silver aluminium diselenide (space group P$\bar{4}$m2, tetragonal), +2.4% biaxial strain in the (001) plane by DFT (PBEsol) → mean atomic volume 24 A^3/atom [lab value: unstrained AgAlSe2 (I-42d): volume 23.83 Å³/atom (diffraction)]
magnesium orthogermanate (space group Imma, orthorhombic), +1% uniaxial strain along [001] by DFT (PBEsol) → mean atomic volume 10 A^3/atom [lab value: unstrained Mg2GeO4 (Fd-3m): volume 10.01 Å³/atom (diffraction)]
Mg$_{2}$YAg (space group F$\bar{4}$3m, cubic) by optPBE-vdW → mean atomic volume 23 A^3/atom
GaBAs2 (space group R3m), at 7.5 GPa by r2SCAN meta-GGA → mean atomic volume 17 A^3/atom
HfSeH$_{2}$ (space group R$\bar{3}$m, rhombohedral) by r²SCAN+D3(BJ) → mean atomic volume 13 A^3/atom
Co$_{2}$NiAl$_{3}$ (space group C2/m, monoclinic), -4.5% biaxial strain in the (001) plane by PET-OMat-S (machine-learned potential) → mean atomic volume 12 A^3/atom
In$_{3}$Al$_{3}$As$_{2}$Sb$_{4}$ (space group P3m1, trigonal) by TPSSh → mean atomic volume 30 A^3/atom
PNO (space group P3$_{2}$, trigonal) by PET-OMAD-S (machine-learned potential) → mean atomic volume 11 A^3/atom